compound  space group  system  experiment  functional  result
MnFe2  C2/m  uniaxial strain ε = +1.2% along [001]  -  DFT-PBEsol  a-axis lattice constant 7.775 Å; cell length b 3.433 Å; lattice constant c 2.491 Å; density ρ 8.726 g/cm3; mean NN distance 2.428 Å; minimum first-shell distance around Mn 2.456 Å
InSbTe3  -  isolated sheet  -  DFT-r2SCAN  WF 5.3 eV
rorisite (CaFCl)  P4/nmm  at p = 2.5 GPa  -  HSE06@PBE  calculated Eg 7.2 eV
LaInSeTe  R3m  -  -  DFT-PBEsol  calculated Eg 0.5 eV
HfZrSn2Se8  -  isolated sheet  -  DFT-PBEsol  WF 5.8 eV
Li2AuSb  F-43m  -  volume = 16.71 Å³/atom (diffraction)  PET-MAD-S 1.6 (machine-learned potential)  volume 18 Å³/atom
Mg3CdO4  Pm-3m  (111) plane strained biaxially by -1.5%, remaining dimensions unchanged  -  AM05  calculated smallest valence-to-conduction band gap at the same k-point 3.261 eV
21R-SiC  R3m  +2.4% equibiaxial strain in (0001)  unstrained SiC (P3m1): volume = 10.33 Å³/atom (diffraction)  PET-OMat-S (machine-learned potential)  volume 11 Å³/atom
ZrSi3O8  P2/m  -  -  PET-MAD-S 1.6+D3(BJ) (machine-learned potential)  bulk modulus K 271 GPa
TaSnO4  Cmmm  at p = 3 GPa  -  SevenNet-0 (machine-learned potential)  volume 13 Å³/atom
Ti2Ag  I4/mmm  at p = 1.5 GPa  -  EAM (force field)  volume 18 Å³/atom
Ga5Al2P2As5  R3m  uniaxial strain ε = +1.5% along [1-100]  -  GFN1-xTB (tight binding)  volume 23 Å³/atom